First-principles data

We ran r2SCAN on TiSi3C4 (P-4m2, tetragonal) (at 16 GPa) (remark: doubtful: two programs disagree under PBEsol) and found that its lattice thermal conductivity (κxx + κyy + κzz)/3 at 300 K is 143.1 W/m·K, its basal-plane (⊥ c) lattice thermal conductivity at T = 300 K is 184.8 W/m·K and its directionally averaged lattice thermal conductivity at 300 K without isotope scattering is 163.1 W/m·K. When aluminium sulfide (R-3, rhombohedral) is calculated with PET-OMAD-S+D3(BJ) (machine-learned potential), the lattice thermal conductivity (κxx + κyy + κzz)/3 at 300 K is 8.690 W/m·K, the basal-plane (⊥ c) lattice thermal conductivity at T = 300 K is 9.350 W/m·K, the κL,c(300 K) is 7.371 W/m·K and the directionally averaged lattice thermal conductivity at 300 K without isotope scattering is 8.719 W/m·K. We ran PET-OMAD-S+D3(BJ) (machine-learned potential) on ordered Al0.5Ga0.5N (P4/nmm, tetragonal) (2 + 2 superlattice) and found that its lattice thermal conductivity (κxx + κyy + κzz)/3 at 300 K is 20.16 W/m·K, its basal-plane (⊥ c) lattice thermal conductivity at T = 300 K is 21.50 W/m·K, its κL,c(300 K) is 17.46 W/m·K and its directionally averaged lattice thermal conductivity at 300 K without isotope scattering is 20.29 W/m·K. We ran PBEsol on indium(III) antimonide-I and found that its lattice thermal conductivity (κxx + κyy + κzz)/3 at 300 K is 13.46 W/m·K and its directionally averaged lattice thermal conductivity at 300 K without isotope scattering is 13.54 W/m·K. Measurements on it find a thermal conductivity of 18 W/(m K) (1e+17 carriers per cm³, 273 K, n-type). We ran r2SCAN on Cu3In2ScO6 (C2/m, monoclinic) (remark: doubtful: differences from other cells or methods may come from unequal k-meshes, smearings or other settings) and found that its lattice thermal conductivity (κxx + κyy + κzz)/3 at 300 K is 19.40 W/m·K and its directionally averaged lattice thermal conductivity at 300 K without isotope scattering is 19.73 W/m·K. We ran PBEsol on normal spinel magnesium orthostannate and found that its lattice thermal conductivity (κxx + κyy + κzz)/3 at 300 K is 25.76 W/m·K and its directionally averaged lattice thermal conductivity at 300 K without isotope scattering is 26.91 W/m·K. When LiYTe2 (P-3m1, trigonal) is calculated with r2SCAN, the lattice thermal conductivity (κxx + κyy + κzz)/3 at 300 K is 1.604 W/m·K, the basal-plane (⊥ c) lattice thermal conductivity at T = 300 K is 1.941 W/m·K, the κL,c(300 K) is 0.930 W/m·K and the directionally averaged lattice thermal conductivity at 300 K without isotope scattering is 1.614 W/m·K. We ran PET-OMAD-S (machine-learned potential) on AlB2N3 (P3m1) and found that its lattice thermal conductivity (κxx + κyy + κzz)/3 at 300 K is 110.9 W/m·K, its basal-plane (⊥ c) lattice thermal conductivity at T = 300 K is 130.1 W/m·K, its κL,c(300 K) is 72.45 W/m·K and its directionally averaged lattice thermal conductivity at 300 K without isotope scattering is 118.7 W/m·K. When GaAlBAs3 (P3m1, trigonal) (at 2.5 GPa) is calculated with PET-OMat-S (machine-learned potential), the lattice thermal conductivity (κxx + κyy + κzz)/3 at 300 K is 22.41 W/m·K, the basal-plane (⊥ c) lattice thermal conductivity at T = 300 K is 25.18 W/m·K, the κL,c(300 K) is 16.87 W/m·K and the directionally averaged lattice thermal conductivity at 300 K without isotope scattering is 22.74 W/m·K. We ran PET-MAD-S 1.6+D3(BJ) (machine-learned potential) on Li3N (Pm-3m) (+3% uniaxial strain along [001]) and found that its lattice thermal conductivity (κxx + κyy + κzz)/3 at 300 K is 23.71 W/m·K, its basal-plane (⊥ c) lattice thermal conductivity at T = 300 K is 23.97 W/m·K, its κL,c(300 K) is 23.19 W/m·K and its directionally averaged lattice thermal conductivity at 300 K without isotope scattering is 25.15 W/m·K. When 4H-ZnS (P63mc) (at 5 GPa) is calculated with PET-OMat-S (machine-learned potential), the lattice thermal conductivity (κxx + κyy + κzz)/3 at 300 K is 32.77 W/m·K, the basal-plane (⊥ c) lattice thermal conductivity at T = 300 K is 34.27 W/m·K, the κL,c(300 K) is 29.79 W/m·K and the directionally averaged lattice thermal conductivity at 300 K without isotope scattering is 37.49 W/m·K. In the lab, ZnS (phase not stated) at ambient pressure shows a thermal conductivity of 27 W/(m K) (grade ZnS(m)) and a thermal conductivity of 0.26 W/(cm K) (300 K). In the lab, ZnS (wurtzite, P63mc) at ambient pressure shows a thermal conductivity of 27 W/(m K) (in the basal plane). We ran PBEsol on STO (P2_1/m, monoclinic) (remark: doubtful) and found that its lattice thermal conductivity (κxx + κyy + κzz)/3 at 300 K is 5.450 W/m·K and its directionally averaged lattice thermal conductivity at 300 K without isotope scattering is 5.464 W/m·K. As measured, SrTiO3 (cubic, Pm-3m) has a thermal conductivity of 12.5 W/(m K) (single crystal, 250 K). We ran PBEsol on ordered Sn0.125Si0.875 (P-43m, cubic) and found that its lattice thermal conductivity (κxx + κyy + κzz)/3 at 300 K is 39.09 W/m·K and its directionally averaged lattice thermal conductivity at 300 K without isotope scattering is 43.06 W/m·K. We ran PET-OMAD-S+D3(BJ) (machine-learned potential) on 2H-tungsten diselenide (+1.5% uniaxial strain along [11-20]) and found that its lattice thermal conductivity (κxx + κyy + κzz)/3 at 300 K is 41.81 W/m·K, its basal-plane (⊥ c) lattice thermal conductivity at T = 300 K is 60.04 W/m·K, its κL,c(300 K) is 5.346 W/m·K and its directionally averaged lattice thermal conductivity at 300 K without isotope scattering is 45.75 W/m·K. When unstrained WSe2 (P63/mmc) is measured, the thermal conductivity is 2.45 W/(m K) (along c, 295 K, time-domain thermoreflectance) and the thermal conductivity is 40 W/(m K) (in the basal plane, 295 K, time-domain thermoreflectance). We ran PET-OMat-S (machine-learned potential) on normal spinel magnesium aluminum oxide and found that its lattice thermal conductivity (κxx + κyy + κzz)/3 at 300 K is 29.11 W/m·K and its directionally averaged lattice thermal conductivity at 300 K without isotope scattering is 29.49 W/m·K. When MgAl2O4 (Fd-3m) is measured, the thermal conductivity is 15 W/(m K) (ceramic). We ran PET-MAD-S 1.6 (machine-learned potential) on MgHfN2 (I41/amd) and found that its lattice thermal conductivity (κxx + κyy + κzz)/3 at 300 K is 15.88 W/m·K, its basal-plane (⊥ c) lattice thermal conductivity at T = 300 K is 15.29 W/m·K, its κL,c(300 K) is 17.05 W/m·K and its directionally averaged lattice thermal conductivity at 300 K without isotope scattering is 16.22 W/m·K.